WC gives MgGeN2 [P3m1] (at 4 GPa) an atomic volume of 11.7 Å³ per atom.
RPBE predicts that ordered Ga0.5Al0.5P [P-4m2] has an atomic volume of 21.6 Å³ per atom.
DFT (PBEsol) gives GeSi3O8 [P312] (P312 order with 38% unlike pairs) an atomic volume of 16.2 Å³ per atom.
DFT (PBEsol) predicts that alpha-CsPbI3 [Pm-3m] has an atomic volume of 49.0 Å³ per atom. In the lab, CsPbI3 (Pnma) shows a volume of 47.46 Å³/atom (295 K, diffraction).
DFT (r2SCAN) predicts that Ti2Ni2InP [R3m] has an atomic volume of 15.4 Å³ per atom.
DFT (PBE) predicts that ZrN [P6_3/mmc] has an atomic volume of 12.5 Å³ per atom. When ZrN (Fm-3m) is measured, the volume is 11.99 Å³/atom (diffraction).
DFT (PBE) gives ordered Cd0.5Zn0.5Se [P3m1] (biaxially strained by -0.5% in the (0001) plane) an atomic volume of 26.3 Å³ per atom.
DFT (PBEsol) predicts that GeSb2SeTe3 [Imm2] has an atomic volume of 30.0 Å³ per atom.